Computed values

Calculations on NiAu [#129] (under an applied pressure of 4 GPa) with rMS-RPBEl yield a magnetic moment per atom of 0.31 μ_B/atom.
With PBEsol, we obtain for Hf5Co3 [#123] a magnetic moment per atom of 0.08 μ_B/atom.
With r2SCAN+rVV10, we obtain for Sr2Fe2OS2Cl2 [I4/mmm] a magnetic moment per atom of 0.89 μ_B/atom.
Calculations on ErPtSb [F-43m] with PBEsol+SOC yield a magnetic moment per atom of 0.87 μ_B/atom.
With r2SCAN+rVV10, we obtain for HfV4Se10 [#164] a magnetic moment per atom of 0.29 μ_B/atom.
With PBEsol+SOC, we obtain for CrCuTe4 [#10] ((100) biaxial strain, ε = +3%) a magnetic moment per atom of 0.47 μ_B/atom.
Calculations on VWS2Te2 [#187] with HLE17 yield a magnetic moment per atom of 0.19 μ_B/atom.
Calculations on MnCoB [#46] with LDA yield a magnetic moment per atom of 0.80 μ_B/atom.
With r²SCAN, we obtain for TiAl3-type VPt3 ((100) biaxial strain, ε = +2%) a magnetic moment per atom of 0.27 μ_B/atom. In the lab, unstrained VPt3 (I4/mmm) shows a saturation moment per atom of 0.025 μB (4.2 K, high-field magnetization to 150 kOe).
Calculations on Ba3CaFe2Se9 [#156] with PBEsol (remark: not the ground state) yield a magnetic moment per atom of 0.00 μ_B/atom.
With PBEsol+SOC, we obtain for Zr2VC2N [I4/mmm] a magnetic moment per atom of 0.11 μ_B/atom.
With HSE06, we obtain for TaMnIrRh [Pmmm] (remark: doubtful: it relaxed to a cell whose proportions differ from the given one's by over 8%) a magnetic moment per atom of 0.99 μ_B/atom.
With PBEsol+SOC, we obtain for Hf2VS2Se4 [#156] (in the Hf2ZrS2Se4 lattice) a magnetic moment per atom of 0.12 μ_B/atom.
With LDA, we obtain for SnMn2S6 [#164] a magnetic moment per atom of 0.65 μ_B/atom.
With r²SCAN, we obtain for Mn2Sn [#139] a magnetic moment per atom of 2.41 μ_B/atom. Measurements on Mn2Sn (P63/mmc) find a saturation moment per atom of 0.9 μB.
Calculations on VInO2 [#166] with HISS yield a magnetic moment per atom of 0.50 μ_B/atom.
With LDA, we obtain for full-Heusler VRu2Si (remark: not the ground state) a magnetic moment per atom of 0.10 μ_B/atom.
With PBEsol+SOC, we obtain for rhombohedral LaFeO3 [#167] a magnetic moment per atom of 0.73 μ_B/atom. Measurements on LaFeO3 (orthorhombic perovskite, Pnma) find a saturation moment per atom of 0.0088 μB (single crystal, in a saturating field, weak ferromagnetic moment of canted antiferromagnet, bulk).
With PBEsol, we obtain for NbVF6 [I4/mmm] (+1% uniaxial strain along [110]) a magnetic moment per atom of 0.00 μ_B/atom.
With vdW-DF-C09, we obtain for CuSiSO2 [#26] (under an applied pressure of 1 GPa) (remark: doubtful: the run may have ended in a false, metastable or unconverged electronic or spin state) a magnetic moment per atom of 0.00 μ_B/atom.
With HISS, we obtain for Ni6Au3Zn2Cu [#12] (remark: doubtful: the cell isn't fully relaxed) a magnetic moment per atom of 0.49 μ_B/atom.
Calculations on L21 Zr2TiAl with HSE06 yield a magnetic moment per atom of 0.67 μ_B/atom.
Calculations on CsVI6 [#12] with N12-SX yield a magnetic moment per atom of 0.04 μ_B/atom.
Calculations on vuorelainenite (MnV2O4) with WC (remark: not the ground state) yield a magnetic moment per atom of 1.25 μ_B/atom. Experimentally, it has a saturation moment per atom of 0.3 μB (spinel, 4.2 K).